| Compound | Symmetry | Theory | Enthalpy of formation [eV atom⁻¹] | measured |
|---|---|---|---|---|
| LaCuTe<sub>2</sub> | Pnma | r2SCAN+rVV10 | -1.11 | - |
| Ti3Hg2B4 | Immm | r²SCAN | -0.66 | - |
| rock salt magnesium selenide | Fm-3m | r2SCAN+rVV10 | -1.47 | formation enthalpy -293 kJ/mol, or -1.52 eV/atom (powder, tabulated experimental enthalpy) |
| Nb<sub>3</sub>Re<sub>2</sub>N<sub>6</sub> | P-6m2 | r²SCAN | -0.51 | - |
| CuTa2O6 | Immm | r²SCAN | -2.56 | - |
| Ca<sub>2</sub>SnGeN<sub>4</sub> | I-4 | GGA-PBEsol | -0.62 | - |
| CuIrTe4 | P21/c | r2SCAN+rVV10 | -0.21 | - |
| Zr<sub>6</sub>Co<sub>5</sub>Bi<sub>6</sub> | Pmm2 | r²SCAN | -0.38 | - |
| SrLaCdSbO<sub>6</sub> | Pc | HSEsol | -2.40 | - |
| Nb2AuN | Cmcm, No. 63 | r²SCAN | -0.74 | - |
| TiZnSb<sub>2</sub> | I-42d | HSE06+D3 | 0.18 | - |
| CsZr<sub>11</sub>Al<sub>3</sub>Sb<sub>2</sub> | P4/mmm | r²SCAN | -0.36 | - |
| Mn<sub>4</sub>MoN<sub>5</sub> | I4/m | r²SCAN | -0.50 | - |
| Hf3CoSi3 | C2/m | r²SCAN | -0.84 | - |
| Ca<sub>9</sub>Si<sub>4</sub>O<sub>16</sub>(O<sub>2</sub>) | P2<sub>1</sub> | HSE | -3.00 | - |
| GaAl3N4 | Cm | r²SCAN | -1.38 | - |
| Sm4Cd2PdPtO12 | P21/c | r²SCAN | -2.34 | - |
| Ta<sub>6</sub>PdSn | Pmma | r²SCAN | -0.03 | - |
| lithium indium ditelluride (LiInTe<sub>2</sub>) | P-4m2 | r2SCAN+rVV10 | -0.74 | - |
| La<sub>3</sub>Nd<sub>4</sub>Al<sub>8</sub>ThO<sub>24</sub> | R32 | r²SCAN | -3.56 | - |
| Sr<sub>2</sub>V<sub>2</sub>AsO<sub>3</sub> | P2/c | r²SCAN | -2.31 | - |
| Ga<sub>15</sub>TcON<sub>15</sub> | Cm | r²SCAN | -0.58 | - |
| TiTa<sub>4</sub>N<sub>5</sub> | P6<sub>3</sub>/mmc | r²SCAN | -1.45 | - |
| Cu<sub>2</sub>NiCoTe<sub>8</sub> | P-3m1 | r2SCAN+rVV10 | -0.07 | - |